HSE06 hybrid DFT run on delafossite PdCoO2 [R-3m], under uniaxial strain of +0.5% in the [0001] direction finished: volume per atom = 10 Å³ per atom
DFT (PBEsol) run on WSnO4 [Pnna], +0.5% biaxial strain in the (001) plane finished: volume per atom = 14 Å³ per atom; vs expt.: unstrained WSnO4 (Pnna): volume = 13.65 Å³/atom (diffraction)
HSE06 hybrid DFT run on GaPO4 [I-4], +1% uniaxial strain along [110] finished: volume per atom = 16 Å³ per atom; vs expt.: unstrained GaPO4 (P3121): volume = 12.74 Å³/atom (293 K, diffraction)
PET-MAD-S 1.6 (machine-learned potential) run on LaAuGa2 [R-3m], biaxially strained by +3% in the (0001) plane finished: volume per atom = 23 Å³ per atom